Simulation summary

formula	symmetry	system	functional	result	measured
Ni₂ZnGa	Pmm2, no. 25	+1.5% uniaxial strain along [001]	DFT (PBE)	lattice parameter along the a axis 2.880 angstrom; lattice parameter b 5.792 angstrom; lattice parameter c 8.831 angstrom; mass per unit volume 8.536 g/cm³; average nearest-neighbor distance 2.498 angstrom; min. Ga–1NN distance 2.480 angstrom	-
WCrGe₂Si₂	Amm2, no. 38	-	DFT (PBE)	lattice parameter along the a axis 4.570 angstrom; lattice parameter b 4.574 angstrom; lattice parameter c 7.961 angstrom; mass per unit volume 8.727 g/cm³; average nearest-neighbor distance 2.590 angstrom; min. W–1NN distance 2.603 angstrom	-
ordered W₀.₅Mo₀.₅O₃	P2₁, no. 4	+1% uniaxial strain along [100]	DFT (PBEsol)	lattice parameter along the a axis 3.939 angstrom; lattice parameter b 7.578 angstrom; lattice parameter c 7.391 angstrom; mass per unit volume 5.656 g/cm³; average nearest-neighbor distance 1.789 angstrom; min. O–1NN distance 1.731 angstrom	-
TiNbCu₄	Amm2, no. 38	-1% biaxial strain in the (001) plane	r2SCAN meta-GGA	lattice parameter along the a axis 4.325 angstrom; lattice parameter b 8.080 angstrom; lattice parameter c 4.587 angstrom; mass per unit volume 8.182 g/cm³; average nearest-neighbor distance 2.571 angstrom; min. Cu–1NN distance 2.547 angstrom	-
CaTi2SnO6	Fm-3m	-	DFT (PBEsol)	lattice parameter along the a axis 7.749 angstrom; mass per unit volume 5.003 g/cm³; average nearest-neighbor distance 2.098 angstrom	-
In₆PAs₂Sb₃	Pm, no. 6	-	DFT (PBEsol)	lattice parameter along the a axis 7.679 angstrom; lattice parameter b 4.431 angstrom; lattice parameter c 10.86 angstrom; mass per unit volume 5.551 g/cm³; average nearest-neighbor distance 2.656 angstrom; β angle of the conventional unit cell 90.03 degrees	-
Ga2TeS	R-3m	-1% biaxial strain in the (10-10) plane	r2SCAN meta-GGA	lattice parameter along the a axis 4.010 angstrom; lattice parameter c 18.95 angstrom; mass per unit volume 5.761 g/cm³; average nearest-neighbor distance 2.684 angstrom; min. S–1NN distance 2.628 angstrom; maximum distance from S to its first-shell neighbors 2.852 angstrom	-
W₃MoS₄Se₄	Cm, no. 8	-	PBE+D3(BJ)	lattice parameter along the a axis 25.60 angstrom; lattice parameter b 3.216 angstrom; lattice parameter c 5.557 angstrom; mass per unit volume 8.082 g/cm³; average nearest-neighbor distance 2.445 angstrom; β angle of the conventional unit cell 101.4 degrees	-
SnSi₂C₃	Cm, no. 8	-	DFT (PBE)	lattice parameter along the a axis 16.98 angstrom; lattice parameter b 3.260 angstrom; lattice parameter c 5.676 angstrom; mass per unit volume 4.728 g/cm³; average nearest-neighbor distance 1.935 angstrom; β angle of the conventional unit cell 109.5 degrees	-
mitrofanovite Pt₃Te₄	-	+1.6% biaxial strain in the (0001) plane	PBE+D3(BJ)	lattice parameter along the a axis 4.069 angstrom; lattice parameter c 34.19 angstrom; mass per unit volume 11.13 g/cm³; average nearest-neighbor distance 2.665 angstrom; min. Te–1NN distance 2.633 angstrom; maximum distance from Te to its first-shell neighbors 2.708 angstrom	unstrained Pt3Te4 (R-3m): a = 3.988, c = 35.39 Å (diffraction)
NbHfSe₂Te₂	P6̄m2, no. 187	at 3 GPa	PBE+D3(BJ)	lattice parameter along the a axis 3.579 angstrom; lattice parameter c 12.68 angstrom; mass per unit volume 8.079 g/cm³; average nearest-neighbor distance 2.716 angstrom; average nearest-neighbor distance at the 6-coordinate Hf site 2.660 angstrom	-
ordered PbSe₀.₁₂₅Te₀.₈₇₅	C2/m, no. 12	+0.8% uniaxial strain along [010]	DFT (PBE)	lattice parameter along the a axis 30.16 angstrom; lattice parameter b 4.650 angstrom; lattice parameter c 7.978 angstrom; mass per unit volume 7.837 g/cm³; average nearest-neighbor distance 3.236 angstrom; min. Pb–1NN distance 3.155 angstrom	-
rhodochrosite (MnCO3)	R-3c	-1% biaxial strain in the (0001) plane	DFT (PBE)	lattice parameter along the a axis 4.757 angstrom; lattice parameter c 15.94 angstrom; mass per unit volume 3.666 g/cm³; average nearest-neighbor distance 1.478 angstrom; min. C–1NN distance 1.299 angstrom; maximum distance from C to its first-shell neighbors 1.299 angstrom	unstrained MnCO3 (rhodochrosite, R-3c): a = 4.78, c = 15.67 Å, density = 3.6 g/cm³
ordered Hf₀.₇₅Ti₀.₂₅W₂	R3m, no. 160	-1.6% uniaxial strain along [0001]	DFT (PBE)	lattice parameter along the a axis 5.388 angstrom; lattice parameter c 25.86 angstrom; mass per unit volume 15.74 g/cm³; average nearest-neighbor distance 2.803 angstrom; min. W–1NN distance 2.646 angstrom; maximum distance from W to its first-shell neighbors 2.698 angstrom	-
GeSi₂O₆	C2, no. 5	+1.5% uniaxial strain along [001]	DFT (PBE)	lattice parameter along the a axis 8.772 angstrom; lattice parameter b 4.995 angstrom; lattice parameter c 5.659 angstrom; mass per unit volume 3.011 g/cm³; average nearest-neighbor distance 1.645 angstrom; min. Ge–1NN distance 1.753 angstrom	-
berthierite (FeSb₂S₄)	-	at 4 GPa	r2SCAN meta-GGA	lattice parameter along the a axis 10.99 angstrom; lattice parameter b 3.611 angstrom; lattice parameter c 13.34 angstrom; mass per unit volume 5.366 g/cm³; average nearest-neighbor distance 2.343 angstrom; min. Fe–1NN distance 2.213 angstrom	FeSb2S4 (berthierite, Pnma) at ambient pressure: density = 4.64 g/cm³; FeSb2S4 (orthorhombic berthierite, Pnma): a = 11.385, b = 3.765, c = 14.147 Å (Pnma setting, powder XRD, on the paper's own axes)
Lu2TaNbO8	P2	-	DFT (PBE)	lattice parameter along the a axis 5.089 angstrom; lattice parameter b 5.507 angstrom; lattice parameter c 5.265 angstrom; mass per unit volume 8.504 g/cm³; average nearest-neighbor distance 1.975 angstrom; β angle of the conventional unit cell 95.76 degrees	-
Pt3Cd3Sn2	Pmm2	-	DFT (PBE)	lattice parameter along the a axis 3.433 angstrom; lattice parameter b 8.221 angstrom; lattice parameter c 6.074 angstrom; mass per unit volume 11.24 g/cm³; average nearest-neighbor distance 2.730 angstrom	-
FeVN₂Cl₂	P6̄m2, no. 187	+1% uniaxial strain along [1-100]	rev-vdW-DF2	lattice parameter along the a axis 3.193 angstrom; lattice parameter c 10.52 angstrom; mass per unit volume 3.705 g/cm³; average nearest-neighbor distance 2.044 angstrom; min. Fe–1NN distance 2.415 angstrom; maximum distance from Fe to its first-shell neighbors 2.422 angstrom	-
Mn4Zn3Pd	Im-3m	-	DFT-LDA	lattice parameter along the a axis 5.873 angstrom; mass per unit volume 8.563 g/cm³; average nearest-neighbor distance 2.543 angstrom	-
Pt3Al	Pm-3m	-	DFT (PBEsol)	lattice parameter along the a axis 3.870 angstrom; mass per unit volume 17.54 g/cm³; average nearest-neighbor distance 2.736 angstrom	a = 3.877 Å (L1_2); Pt3Al (phase not stated): density = 17.453 g/cm³ (X-ray)
TaVSe₅	Pm, no. 6	-	DFT (PBEsol)	lattice parameter along the a axis 6.814 angstrom; lattice parameter b 3.857 angstrom; lattice parameter c 7.615 angstrom; mass per unit volume 5.440 g/cm³; average nearest-neighbor distance 2.392 angstrom; β angle of the conventional unit cell 107.1 degrees	-
TaMoSSe₃	P3m1, no. 156	-	PBE+D3(BJ)	lattice parameter along the a axis 3.321 angstrom; lattice parameter c 12.47 angstrom; mass per unit volume 7.607 g/cm³; average nearest-neighbor distance 2.517 angstrom; min. Ta–1NN distance 2.458 angstrom; maximum distance from Ta to its first-shell neighbors 2.588 angstrom	-
Ge2BiSbSe5	R3m	-	rev-vdW-DF2	lattice parameter along the a axis 4.014 angstrom; lattice parameter c 50.80 angstrom; mass per unit volume 6.121 g/cm³; average nearest-neighbor distance 2.768 angstrom; min. Sb–1NN distance 2.831 angstrom; maximum distance from Sb to its first-shell neighbors 2.965 angstrom	-